Relaxed structures from a DFT study of rutile GeO2 (P42/mnm) with F on 3.12% of the O sites (2.2×10²¹ cm⁻³); periodic array of neutral dopants, at the undoped r2SCAN lattice

They can include metastable forms, forms that only their symmetry keeps from distorting, and reference structures, such as a clean host or a free molecule. Many lattices were held, and may come from another functional.

A doped cell (Ge16O31F), relaxed in r2SCAN on the undoped crystal's lattice:
{"group": "Fmm2", "cell": {"a": 11.48, "b": 12.478, "c": 12.478}, "sites": [["F", "4a", 0, 0, 0.8483], ["Ge", "4a", 0, 0, 0.0126], ["Ge", "4a", 0, 0, 0.4993], ["Ge", "8b", 0.25, 0.25, 0.2507], ["Ge", "8c", 0, 0.2498, 0.7504], ["Ge", "8d", 0.1247, 0, 0.2532], ["Ge", "8d", 0.1313, 0, 0.7403], ["Ge", "8d", 0.2485, 0, 0.9971], ["Ge", "16e", 0.1249, 0.2495, 0.5002], ["O", "4a", 0, 0, 0.1576], ["O", "4a", 0, 0, 0.3491], ["O", "4a", 0, 0, 0.6536], ["O", "8b", 0.25, 0.25, 0.0979], ["O", "8b", 0.25, 0.25, 0.403], ["O", "8c", 0, 0.2492, 0.4027], ["O", "8c", 0, 0.2497, 0.5978], ["O", "8d", 0.2449, 0, 0.1496], ["O", "8d", 0.2484, 0, 0.8457], ["O", "16e", 0.1227, 0.0969, 0.9982], ["O", "16e", 0.1243, 0.1506, 0.7509], ["O", "16e", 0.125, 0.1528, 0.2506], ["O", "16e", 0.1258, 0.0969, 0.5005]]}
